How well do first-principles methods describe C3H7CdCl2NO2 (Pna21)?

Volume: calculated: r2SCAN+rVV10 10.58 Å³/atom | experiment: 11.19 Å³/atom (293 K, diffraction)